Computed values

Formula  Symmetry  System  Method  Phonon-limited in-plane resistivity ρ_ab at room temperature [uOhm cm]  300 K lattice-scattering resistivity along c [uOhm cm]  λ_ep  Electron mean free path at room temperature [nm]  measured
intermetallic AgCu₂  I4/mmm, No. 139  -  DFT (r2SCAN)  2.483  2.562  0.166  31.91  -
Cu₄BP  P4/mmm, No. 123  -  DFT (r2SCAN)  7.720  10.26  0.422  8.998  -
intermetallic HfNi₆Al  P6̄m2, No. 187  constrained to the HfNi₆Sn lattice  DFT (r2SCAN)  47.33  24.57  0.236  7.966  -
intermetallic MgTaCu₂  P4/mmm, No. 123  -  DFT (r2SCAN)  12.78  24.49  0.542  6.946  -
scandium sulfide Sc₂S  P6₃/mmc, No. 194  -  DFT (r2SCAN)  74.20  65.42  0.600  1.904  -
BaMg2Zn2  I4/mmm  -  DFT (r2SCAN)  21.80  26.91  0.544  5.648  -
zirconium titanium nitride ZrTi₅N₆  P4/mmm, No. 123  -  DFT (r2SCAN)  22.14  48.88  0.837  3.022  -
intermetallic CaScTaIr₂  I4̄m2, No. 119  -  DFT (r2SCAN)  63.44  46.37  0.392  4.720  -
calcium nickel ruthenium germanide CaNiRuGe₂  I4̄m2, No. 119  -  DFT (r2SCAN)  18.73  12.15  0.221  11.59  -
hcp Sc  P63/mmc  -  DFT (r2SCAN)  85.07  34.30  0.629  1.869  resistivity = 70.9 μΩ cm (in the basal plane, 295 K, handbook value), resistivity = 30 μΩ cm (hcp, along c, 298 K)
intermetallic Ti₄CuAl₅  P6̄m2, No. 187  -  DFT (r2SCAN)  31.73  191.7  0.775  3.337  -
magnesium titanium carbide MgTi₂C  P6₃/mmc, No. 194  -  DFT (r2SCAN)  15.70  45.12  0.260  7.605  -